Simulation summary

Task: estimate the PBE result for YRh3C (Pm-3m).
Answer: E_form -0.50 eV per atom

Q: What does r2SCAN+D4 give for Ge5Sb2Te5 (P3m1)?
A: The calculated Eg is 0.00 eV.

Task: estimate the r2SCAN result for Cu3Co2Gd (P6/mmm).
Answer: volume 14.2 Å³ per atom

Q: What does r2SCAN give for Si3N4 (Cmc21)?
A: The magnetic moment is 0.00 μ_B/atom.

Q: What does r2SCAN give for Sc2Be3Zn (P63/mmc)?
A: The calculated Eg is 0.00 eV.

Task: estimate the a test of r2SCAN+U's magnetic order (no splitting calculated) result for CdFeC2O6 (P-1).
Answer: HSE06-calculated average altermagnetic (AM) splitting of opposite-spin bands 0.000 eV

Q: What does r2SCAN+U give for CoBrCl (Pna21)?
A: The maximum atomic magnetic moment μ_max is 2.57 μB, the saturation magnetisation μ_0M_s is 0.00 T and the E(lowest non-FM order) − E(FM) is -23 meV per magnetic atom.

Task: estimate the r2SCAN+U result for TiNaF4 (Pbcn).
Answer: mass density 3.08 g cm⁻³ and energy relative to the most stable decomposition products -24 meV/atom

Q: What does r2SCAN give for Co3Fe3Si2 (R3m)?
A: The magnetic moment is 1.38 μ_B/atom.
In experiments on Fe1.5Co1.5Si (alloy, Fm-3m), the saturation moment per atom is 1.405 μB (1.8 K, SQUID magnetometry).

Task: estimate the r2SCAN+U result for Ti2Ag3F14 (C2/m).
Answer: mass density 3.24 g cm⁻³ and energy relative to the most stable decomposition products 34 meV/atom

Task: estimate the r2SCAN result for KInMo2O8 (R-3).
Answer: magnetic moment 0.00 μ_B/atom

Task: estimate the r2SCAN+rVV10 result for YAgCl6 (C2).
Answer: mass density 3.06 g cm⁻³, energy relative to the most stable decomposition products 96 meV/atom and cohesive energy 3.41 eV per atom